Computed values

r2SCAN+D3(BJ) gives a sheet of CdI2 (#164) (2-layer) an electron effective mass m* of 0.46 m_e.
GGA-PBEsol predicts that Mo substituting for Ti in Ti3Zn3N (Fd-3m) (1 in 12) has a D(E) averaged from about 0.4 eV below to about 0.4 eV above EF of 0.646 states/eV per atom.
MACE-MPA-0 (machine-learned potential) gives pyrite-type SnN2 a volume of 12.1 A^3/atom.
r2SCAN+SOC gives cubic Laves phase Al2Tb a D(E) averaged from about 0.4 eV below to about 0.4 eV above EF of 0.692 states/eV per atom, a maximum spin magnetic moment on a single atom of 5.982 μ_B and a maximum absolute local orbital moment of 0.399 μ_B.
HSE12s predicts that a (001)-oriented In2Ti4C surface (#141) (6.4 Å thin film) has a D(E) averaged from about 0.2 eV below to about 0.2 eV above EF of 0.565 states/eV per atom.
r²SCAN gives a neutral missing phosphorus atom (VP) (next to 2 Ga and 2 In) in Ga2InP2Sb (#8) (36-atom supercell, referenced to the pure elements) (remark: doubtful) a formation energy E_f of 2.92 eV.
HISS+SOC gives a (110)-oriented NiMoTiHf surface (#99) (9.0 Å thin film) a computed bandgap of 0.00 eV.
HSE12s predicts that a (11-20)-oriented RhNaS2 surface (#164) (7.2 Å thin film) has a computed direct gap Eg,dir of 1.522 eV.
r²SCAN predicts that a neutral indium-on-phosphorus antisite (InP) (site 1 of 3) in GaIn5P6 (#5) (36-atom supercell, referenced to the pure elements) has a formation energy E_f of 3.05 eV.
GGA-PBEsol gives an iron-on-iridium substitution (FeIr) in D019 Ir3Mo (1/18 substitution) a substitutional energy of 0.26 eV.
As measured, PuSb (Fm-3m) has an ordered moment of 0.63 μB (for Pu). r²SCAN predicts that PuSb (#225) has a D(E) averaged from about 0.4 eV below to about 0.4 eV above EF of 1.869 states/eV per atom, a spin polarization near EF of 91.81 % and a maximum spin magnetic moment on a single atom of 4.981 μ_B.
GGA-PBEsol predicts that the (10-10) surface of TaFeB (P-62m) (15.3 Å film) has a surface energy γ of 4.07 J/m^2.
GGA-PBEsol gives a (001)-oriented CdRb2F4 surface (#139) (13.8 Å thin film) an ionization potential of 5.78 eV.
MGGAC gives the (11-20) surface of Pd2AsTe (P-6m2) (7.9 Å film) a work function of 5.07 eV.
DFT-LDA predicts that a neutral missing cobalt atom (VCo) in shandite Sn2Co3Se2 (#166) (28 atoms/cell) (remark: doubtful) has a total spin moment per cell of 0.006 μ_B.
GGA-PBEsol predicts that a tin-on-zinc substitution (SnZn) in ZnCu2Sc3 (#123) (1/4 substitution) has a D(E) averaged from about 0.4 eV below to about 0.4 eV above EF of 0.827 states/eV per atom.
DFT-LDA predicts that an iron-on-nickel substitution (FeNi) in Al10NiMo (#148) (1/4 substitution) has a D(E) averaged from about 0.4 eV below to about 0.4 eV above EF of 0.494 states/eV per atom.
SOGGA gives CaPdAs (Amm2) a D(E) averaged from about 0.4 eV below to about 0.4 eV above EF of 0.453 states/eV per atom.
Experimentally, Y2C (R-3m) has a work function of 2.9 eV (polycrystal, photoelectron spectroscopy). HSE predicts that a (11-20)-oriented Y2C surface (#164) (5.3 Å thin film) has a work function of 2.95 eV.
r2SCAN+rVV10 gives a lutetium-on-manganese substitution (LuMn) in Heusler GaMnCo2 (#225) (1/8 substitution) a substitutional energy of 0.76 eV.
HSE gives the neutral oxygen self-interstitial (O_i) in Nb3ScBa4O12 (#229) (40-atom supercell, referenced to the pure elements) (remark: doubtful: it includes the strain energy of another functional's geometry) a formation energy E_f of -1.37 eV.
GGA-PBEsol gives Zn4AgCu2 (#12) a computed bandgap of 0.00 eV.
GGA-PBEsol gives the (101) surface of PdAg4Zn5 (P4/mmm) (9.1 Å film) a D(E) averaged from about 0.2 eV below to about 0.2 eV above EF of 0.317 states/eV per atom.
r2SCAN+rVV10 gives a potassium-on-lanthanum substitution (KLa) in Pd4LaSe2 (#136) (1/4 substitution) (remark: doubtful) a substitutional energy of 2.74 eV.
r²SCAN predicts that an arsenic-on-selenium substitution (AsSe) (site 1 of 3) in ordered RbSbS0.5Se1.5 (#1) (1/12 substitution) has a total spin moment per cell of 1 μ_B and a maximum spin magnetic moment on a single atom of 0.311 μ_B.
WC gives the (0001) surface of Ni3AuBi8 (R-3) (11.2 Å film) (remark: doubtful: it includes the strain energy of another functional's geometry) a surface energy γ of 0.98 J/m^2.
DFT-LDA predicts that a (010)-oriented ordered InP0.2As0.2Sb0.6 surface (#44) (8.9 Å thin film) (remark: doubtful: it includes the strain energy of another functional's geometry) has a surface energy γ of 0.54 J/m^2.
HSE gives a (010)-oriented Ir2S3 surface (#60) (12.0 Å thin film) (remark: doubtful: it includes the strain energy of another functional's geometry) a surface energy γ of 1.53 J/m^2.
r²SCAN gives a neutral interstitial helium atom (He_i) in SnGa3Pt4Ba2 (#115) (30 atoms/cell) a largest displacement magnitude among host-lattice atoms of 0.117 Å.
r2SCAN+SOC predicts that the (11-20) surface of Sr2PdAl (R3m) (17.4 Å film) has a work function of 2.89 eV.
PBEsol+DMFT predicts that a (001)-oriented NiSrO3 surface (#62) (5.3 Å thin film) has a computed bandgap of 0.46 eV.
MACE-MPA-0 (machine-learned potential) predicts that a (11-20)-oriented Zn2HgBeS4 surface (#160) (9.4 Å thin film) has a surface energy γ of 0.22 J/m^2.